Simulation summary

With HSE06, we obtain for tetragonal niobium(III) nitride (I4<sub>1</sub>md, No. 109) a calculated bandgap of 0.92 eV. In the lab, NbN (Fm-3m) shows a band gap of 0 eV (a metal, no gap).
With PBE, we obtain for a (0001)-oriented surface of rhombohedral nickel subsulphide (7.0 Å film) a density of states within about 0.2 eV of the Fermi energy of 1.084 states/eV per atom.
Calculations on the (001) surface of rock-salt SrS (Fm-3m) (12.0 Å film) with PBE+D3(BJ) yield a valence band maximum below the vacuum level of 4.53 eV.
Calculations on the point defect Ag<sub>Y</sub><sup>0</sup> in trigonal MgYAg (P31m, No. 157) (27-atom cell, from the pure elements) with MACE-MPA-0 (machine-learned potential) yield an energy of formation of 1.05 eV.
Calculations on ZrHf3O8 (C222) with HSE06 yield a calculated bandgap of 5.87 eV.
With revPBE+D3(BJ), we obtain for a (001)-oriented surface of tetragonal rutile tin(IV) oxide (4.8 Å film) a calculated lowest direct bandgap of 0.492 eV. In experiments on bulk SnO2 (P42/mnm), the band gap is 3.6 eV (300 K, optical).
Calculations on a sheet of monoclinic TiSn<sub>3</sub>S<sub>7</sub>Se (Cm, No. 8) (1 layer) with r2SCAN+D3(BJ) yield an electron affinity χ of 5.96 eV.
With PBEsol, we obtain for the point defect Sc<sub>i</sub><sup>0</sup> in tetragonal Ba<sub>2</sub>CuScO<sub>4</sub> (P4/mmm, No. 123) (32-atom cell) a net spin magnetization integrated over the cell of 1 μ_B and a maximum local spin moment of 0.314 μ_B.
Calculations on a (110)-oriented surface of cubic strontium boride (Pm-3m, No. 221) (5.9 Å film) with PBEsol (remark: doubtful) yield a work function of 4.89 eV. Measurements on SrB6 (Pm-3m) find a work function of 2.67 eV (Richardson constant 0.14 A/cm2K2).
Calculations on rock-salt CaSe (Fm-3m) with PET-MAD-S 1.6+D3(BJ) (machine-learned potential) yield a polycrystalline longitudinal sound velocity of 5.089 km/s, a transverse elastic wave velocity in the polycrystal of 3.047 km/s and a θ<sub>D</sub> from the mean sound velocity of 340.0 K.
Calculations on cubic cesium hexaiodostannate(IV) (Fm-3m, No. 225) with PBEsol yield an a of 11.55 angstrom, a mass density of 4.943 g/cm^3, an average nearest-neighbor distance of 3.142 angstrom and a mean bond length at the Cs site for 12-fold coordination of 4.083 angstrom. When Cs2SnI6 (Fm-3m) is measured, a = 11.628 Å (cubic vacancy-ordered perovskite, powder XRD).
With PBE+D3(BJ), we obtain for a sheet of Bi4S3Se3 (C2/m) (1 layer) an electron affinity χ of 5.12 eV.
With MACE-MPA-0 (machine-learned potential), we obtain for trigonal CdZn<sub>2</sub>O<sub>3</sub> (P3m1, No. 156) a formation energy from the elements of -1.39 eV atom⁻¹.
With r2SCAN+rVV10, we obtain for a (100)-oriented surface of tetragonal lithium tetrathiophosphate (I-42m, No. 121) (8.3 Å film) a calculated bandgap of 2.41 eV.
Calculations on a (100)-oriented surface of monoclinic Mg<sub>3</sub>Zn<sub>2</sub>HgO<sub>6</sub> (C2, No. 5) (9.8 Å film) with PBEsol yield an E<sub>surf</sub> of 1.13 J/m2.
Calculations on SbPO5 (C2/c) with optB88-vdW yield a calculated max. energy gap near E<sub>F</sub> of 2.891 eV and a calculated energy gap between occupied and unoccupied states of 2.891 eV.
With LDA, we obtain for a (100)-oriented surface of tetragonal GaAl<sub>2</sub>As<sub>3</sub> (I-4m2, No. 119) (10.0 Å film) a valence band maximum below the vacuum level of 5.25 eV.
Calculations on orthorhombic SnSi<sub>2</sub>CGe<sub>2</sub> (Imm2, No. 44) with LDA yield a θ<sub>D</sub> from the mean sound velocity of 468.4 K.
With PET-OMAD-S (machine-learned potential), we obtain for InGaAlAs3 (Imm2) a cell volume per atom of 24.5 Å³ per atom.
With rev-vdW-DF2, we obtain for the point defect C<sub>N</sub> (site 2 of 2) in trigonal molybdenum mononitride (P31c, No. 159) (1 in 16) a density of states within about 0.4 eV of the Fermi energy of 0.427 states/eV per atom.
Calculations on HfNi3 (R-3m) with r2SCAN+rVV10 yield a cell volume per atom of 12.4 Å³ per atom.
With PBEsol, we obtain for the (001) surface of TaW2 (Fmmm) (6.7 Å film) an average nearest-neighbor distance of 2.738 angstrom, a film thickness t from the outermost nuclear positions of 4.458 angstrom and a minimum nearest-neighbour distance of 2.738 angstrom.
With PBEsol, we obtain for the point defect V<sub>P</sub><sup>0</sup> (site 1 of 2) in hexagonal diiron phosphide (P-62m, No. 189) (27-atom cell) a net spin magnetization integrated over the cell of 27.8 μ_B and a maximum local spin moment of 2.343 μ_B.
Calculations on Cd substituting for In in a sheet of InGaSSe (1 in 9) with PBE+D3 (remark: doubtful: the moment doesn't fit the electron count, so bands are partly filled on this k-mesh) yield a net spin magnetization integrated over the cell of 0.523 μ_B and a maximum local spin moment of 0.126 μ_B.
Calculations on a (110)-oriented surface of chalcopyrite copper indium ditelluride (8.7 Å film) with PBE yield an electron affinity χ of 3.86 eV.
Calculations on a sheet of hexagonal WSeTe (P6<sub>3</sub>mc, No. 186) (1 layer) with r2SCAN+D3(BJ) yield an orientationally averaged effective hole mass (harmonic average) of 0.499 m0.
Calculations on the point defect V<sub>Hf</sub><sup>0</sup> (6-fold site) in rhombohedral Ba<sub>2</sub>Hf<sub>7</sub>O<sub>16</sub> (R-3, No. 148) (25-atom cell) with optB88-vdW yield a net spin magnetization integrated over the cell of 4 μ_B and a maximum local spin moment of 0.507 μ_B.
Calculations on a (010)-oriented surface of orthorhombic TiTaNbC<sub>3</sub> (Imm2, No. 44) (6.6 Å film) with PBEsol yield a density of states within about 0.2 eV of the Fermi energy of 0.236 states/eV per atom.
With PBE+D3, we obtain for a (001)-oriented surface of low cristobalite (silicon(IV) oxide) (8.6 Å film) an electron affinity χ of 4.10 eV. As measured, SiO2 (phase not stated) has an electron affinity of 0.9 eV.
Calculations on a (10-10)-oriented surface of dhcp aluminium (4.9 Å film) with MEAM (force field) yield an E<sub>surf</sub> of 0.62 J/m2. In experiments on Al (Fm-3m), the mean surface energy is 1.14 J/m² (at 23-32% of melting temperature, possibly oxidized surface, void annealing).
With PET-OMat-S (machine-learned potential), we obtain for orthorhombic ordered Cd<sub>2.5</sub>Zn<sub>0.5</sub>PBi (Cmmm, No. 65) a formation energy from the elements of 0.07 eV atom⁻¹.
With r2SCAN+D3(BJ)-ATM, we obtain for Cs4SnGeCl12 (R-3m) a cell volume per atom of 30.4 Å³ per atom.